crystal & symmetry & system & theory & remark & highest zone-center phonon [cm⁻¹] & lab value \\
\hline
tetragonal Ca4Se5Zn & No. 119 & - & SevenNet-l3i5 (machine-learned potential) & without LO-TO splitting & 251 & - \\
rhombohedral HgPb3Se3Te & No. 160 & 8 GPa & r2SCAN & without LO-TO splitting & 165 & - \\
cubic GeIrTi & No. 216 & - & PBEsol & without LO-TO splitting & 236 & - \\
Pd4S & P-421c & -1% uniaxial strain along [110] & r2SCAN & without LO-TO splitting & 327 & - \\
hexagonal N6NbTa3V2 & No. 174 & - & PBEsol & without LO-TO splitting & 696 & - \\
monoclinic FH4Li5 & No. 12 & - & HSE06 & without LO-TO splitting & 1094 & - \\
TiPd6In & P4/mmm & - & PBEsol & without LO-TO splitting & 224 & - \\
As2Se3 & C2/m & -1% uniaxial strain along [010] & rVV10 & without LO-TO splitting & 229 & - \\
purple plague (AuAl2) & No. 225 & biaxially strained by -1% in the (111) plane & PET-OMat-S (machine-learned potential) & without LO-TO splitting & 245 & - \\
tetragonal KSbTe2 & No. 99 & - & BEEF-vdW & without LO-TO splitting & 198 & - \\
tetragonal AuGe2Zr & No. 129 & in the ZrCuGe2 lattice & HSE12s & without LO-TO splitting & 262 & - \\
cubic MoScV4 & No. 216 & - & HSE06 & without LO-TO splitting & 285 & - \\
monoclinic AgAuSe2 & No. 12 & - & r2SCAN & without LO-TO splitting & 216 & - \\
trigonal AlAs2Ga3Sb2 & No. 156 & - & optPBE-vdW & without LO-TO splitting & 335 & - \\
tetragonal Rb2SnTe4Zn & No. 121 & - & PBEsol & without LO-TO splitting & 196 & - \\
rhombohedral AsCrF6 & No. 148 & - & r2SCAN & without LO-TO splitting & 579 & - \\
monoclinic calcium metavanadate & No. 12 & biaxially strained by -3% in the (001) plane & r2SCAN & without LO-TO splitting & 1005 & unstrained CaV2O6 (C2/m): highest zone-centre phonon 958 cm⁻¹ (powder, Raman spectroscopy) \\
triclinic C4F12P2 & No. 2 & 0.5 GPa & rVV10 & without LO-TO splitting & 1118 & - \\
tetragonal AgAu5Pt2 & No. 139 & - & PET-OMAD-S (machine-learned potential) & without LO-TO splitting & 176 & - \\
triclinic Br2CaI2Sr & No. 2 & - & SevenNet-0 (machine-learned potential) & without LO-TO splitting & 167 & - \\
orthorhombic Ge2O8TiZr & No. 21 & - & PBEsol & without LO-TO splitting & 820 & - \\
scheelite-type ScVO4 & I41/a & -2% biaxial strain in the (110) plane & PBEsol & without LO-TO splitting & 845 & unstrained ScVO4 (I41/a): highest zone-centre phonon 826.1 cm⁻¹ (powder, Raman) \\
monoclinic Cs2F2H4K3Na & No. 5 & - & r2SCAN+D4 & without LO-TO splitting & 902 & - \\
Na2LaO6I & R-3 & - & r2SCAN & without LO-TO splitting & 752 & - \\